{"compound": "Ti₃Co₅Al₂", "space_group": "P4/mmm, no. 123", "system": "(001) in-plane biaxial strain of +2.4%", "method": "DFT-PBEsol", "strain normal to the (001) plane [%]": -3.090}
{"compound": "CdHg₅S₅Se", "space_group": "P3m1, no. 156", "method": "Stillinger-Weber (force field)", "elastic constant C44 [GPa]": 22.80, "Poisson's ratio (Hill average)": 0.324, "longitudinal speed of sound in a polycrystal [km/s]": 3.658, "transverse speed of sound in a polycrystal [km/s]": 1.865, "elastic Debye temperature [K]": 211.2}
{"compound": "SrCaSnPbTe₄", "space_group": "P2/m, no. 10", "system": "uniaxial strain ε = +1% along [010]", "method": "Hartree-Fock", "calculated smallest direct gap [eV]": 6.391}
{"compound": "CaV₇O₁₂", "space_group": "Im3̄, no. 204", "method": "DFT-r2SCAN", "magnetic moment [μB/atom]": 0.65}
{"compound": "Pd₃NiGe₄", "space_group": "Pm, no. 6", "method": "MACE-MPA-0 (machine-learned potential)", "volume [Å³/atom]": 15.8}
{"compound": "potarite (PdHg)", "system": "shear strain of +3% between the [100] and [001] directions", "method": "DFT-r2SCAN", "remark": "without LO-TO splitting", "highest zone-center phonon [cm-1]": 159}
{"compound": "NiIn2O4", "space_group": "Fd-3m", "system": "spins alternating (001) planes", "method": "DFT-r2SCAN", "density [g/cm³]": 6.594, "mean distance to the nearest neighbour [Å]": 2.055}
{"compound": "Ir3Pt2Al5", "space_group": "P4/mmm", "system": "-1% biaxial strain in the (001) plane", "method": "DFT-r2SCAN", "volume [Å³/atom]": 13.8}
{"compound": "AgCuHgSiSe₄", "space_group": "I4̄, no. 82", "method": "r2SCAN+rVV10", "formation energy [eV/atom]": -0.31}
{"compound": "1T-NbSe₂", "method": "GFN1-xTB (tight binding)", "density of states within about 0.2 eV of the Fermi level [states/eV per atom]": 1.208, "mean Fermi velocity [10⁵ m/s]": 2.063}
{"compound": "InYAl₂N₄", "space_group": "P3m1, no. 156", "system": "(0001) in-plane biaxial strain of +3%", "method": "PET-OMat-S (machine-learned potential)", "energy relative to the unstrained cell [meV/atom]": 15.88, "mean in-plane stress, positive in tension [GPa]": 5.768}
{"compound": "Mg₃Cu₄In", "space_group": "I4/mmm, no. 139", "method": "PET-OMat-S (machine-learned potential)", "formation energy [eV/atom]": -0.09}
{"compound": "UCu₂Si₂", "space_group": "P4/nmm, no. 129", "system": "(100) in-plane biaxial strain of +2%", "method": "SevenNet-l3i5 (machine-learned potential)", "energy relative to the unstrained cell [meV/atom]": 6.993, "mean in-plane stress, positive in tension [GPa]": 3.516}
{"compound": "RbYbSe₂", "space_group": "P6₃/mmc, no. 194", "method": "DFT-HSE06", "remark": "4f levels left out", "calculated smallest direct gap [eV]": 3.624, "hole mass (harmonic mean over directions) [m_e]": 0.498}
{"compound": "IrCo₂AgAl₄", "space_group": "R3̄m, no. 166", "method": "DFT-r2SCAN", "remark": "doubtful: the cells may be in different spin or electronic states, so their differences needn't come from the stated change", "volume [Å³/atom]": 13.0}
{"compound": "Mg₇MnO₈", "space_group": "P4/mmm, no. 123", "system": "uniaxial strain ε = -0.5% along [110]", "method": "rigid-ion Morse (force field)", "volume [Å³/atom]": 9.7}
{"compound": "Sr₃PbSn₂O₉", "space_group": "P3̄m1, no. 164", "method": "DFT-HSE06", "volume [Å³/atom]": 13.9}
{"compound": "Ta₃NbRu₄", "space_group": "I4/mmm, no. 139", "system": "uniaxial strain ε = +1.6% along [110]", "method": "DFT-PBEsol", "density of states within about 0.2 eV of the Fermi level [states/eV per atom]": 0.850, "energy relative to the unstrained cell [meV/atom]": 3.980, "uniaxial stress, positive in tension [GPa]": 4.859}
{"compound": "LiGe2P3", "space_group": "Cc", "method": "DFT-HSE06", "calculated band gap [eV]": 1.26}
{"compound": "rhombohedral Al₄C₃", "space_group": "R3̄m, no. 166", "method": "DFT (LDA)", "volume [Å³/atom]": 11.3, "experiment": "volume = 11.42 Å³/atom (diffraction)"}
{"compound": "In4Al3P5Bi2", "space_group": "R3m", "method": "GFN1-xTB (tight binding)", "remark": "doubtful: it relaxed to a cell whose proportions differ from the given one's by over 8%", "volume [Å³/atom]": 21.4}
{"compound": "Co₅Ni₃", "space_group": "Cmmm, no. 65", "system": "uniaxial strain ∥ [100]: +2.25%, transverse dimensions constant", "method": "DFT-r2SCAN", "density of states within about 0.2 eV of the Fermi level [states/eV per atom]": 0.880, "spin polarisation near the Fermi level [%]": -69.75, "largest spin moment on one atom [μB]": 1.950, "uniaxial stress, positive in tension [GPa]": 5.377}
{"compound": "Co₅PdPt₂", "space_group": "R3m, no. 160", "method": "EAM (force field)", "volume [Å³/atom]": 12.8}
{"compound": "Na₂Cu₂CaBi₂", "space_group": "R3̄m, no. 166", "method": "DFT-r2SCAN", "density [g/cm³]": 6.048, "mean distance to the nearest neighbour [Å]": 2.907, "lattice constant a [Å]": 4.649, "lattice constant c [Å]": 27.77, "mean distance from the Cu site to its 3 nearest neighbours [Å]": 2.688}
{"compound": "Sn4S3Te", "space_group": "C2/c", "method": "DFT-PBEsol", "mean distance from the Sn site to its 6 nearest neighbours [Å]": 2.945}
{"compound": "CsKTi₂O₁₂I₂", "space_group": "C2, no. 5", "system": "ε_biax = +2.4% in the (001) plane, all other strains zero", "method": "DFT-HSE06", "mean distance to the nearest neighbour [Å]": 2.013, "shortest distance from K to its first shell of neighbours [Å]": 2.987, "longest distance from K to its first shell of neighbours [Å]": 3.082}
{"compound": "Mg₂SnS₄", "space_group": "P3̄m1, no. 164", "method": "DFT-PBEsol", "calculated smallest direct gap [eV]": 1.654, "experiment": "Mg2SnS4 (orthorhombic, Pnma): band gap = 2.05 eV (approximate)"}
{"compound": "AuGaS₂", "space_group": "P4₂/m, no. 84", "system": "in the AuAlS₂ lattice", "method": "DFT-HSE06", "calculated smallest direct gap [eV]": 4.319, "shear modulus (Hill average) [GPa]": 5.62, "Young's modulus (Hill average) [GPa]": 14.19, "elastic constant C11 [GPa]": 18.16, "elastic constant C12 [GPa]": -3.82, "elastic constant C13 [GPa]": 7.01}
{"compound": "Mn₂GeIn", "space_group": "P4/mmm, no. 123", "method": "DFT (LDA)", "remark": "without LO-TO splitting", "highest zone-center phonon [cm-1]": 247}
{"compound": "MgScSi6", "space_group": "P4/mmm", "method": "PET-OMat-S (machine-learned potential)", "elastic constant C44 [GPa]": 30.90, "Poisson's ratio (Hill average)": 0.363, "longitudinal speed of sound in a polycrystal [km/s]": 5.833, "transverse speed of sound in a polycrystal [km/s]": 2.702, "elastic Debye temperature [K]": 362.6}
{"compound": "Ce₄IrSeS₂", "space_group": "P2/m, no. 10", "system": "in the La₄IrSeS₂ lattice", "method": "DFT-PBEsol", "mean distance to the nearest neighbour [Å]": 2.911, "mean distance from the Ce site to its 6 nearest neighbours [Å]": 2.954}
{"compound": "orthorhombic GeS", "system": "shear strain of +1.8% between the [100] and [010] directions", "method": "vdW-DF2", "energy relative to the unstrained cell [meV/atom]": 0.145, "shear stress [GPa]": 0.116}